First-principles data

* ScAlGeO5 in Pbam, (110) surface: r2SCAN VBM depth below vacuum 7.4 eV
* SrSc2Se4 (strontium scandium selenide) in P2/m, no spin: HSEsol formation energy from the elements -2.1 eV atom⁻¹
* Pt14Te25 (platinum telluride) in Cm, (001) surface plane, slab: large: r²SCAN+D4 OH adsorption energy with the functional used in this calculation 0.01 eV
* Ba3Co4Al17 in Cmmm, (010) surface, no spin: r2SCAN γ_surf 0.7 J/m2
* Rb-Y-Pt compound RbYPt4 in R-3m: PBEsol bulk modulus 126 GPa
* MgZr3Bi2 in P-4m2: r²SCAN+rVV10 volume 23 Å3/atom
* Nb4N5 in I-4m2: r2SCAN volume 11 Å3/atom [lab value: Nb4N5 (I4/m): volume = 11.28 Å³/atom (diffraction)]
* Ca18Mg5PtO24 in P1: PBE0 volume 13 Å3/atom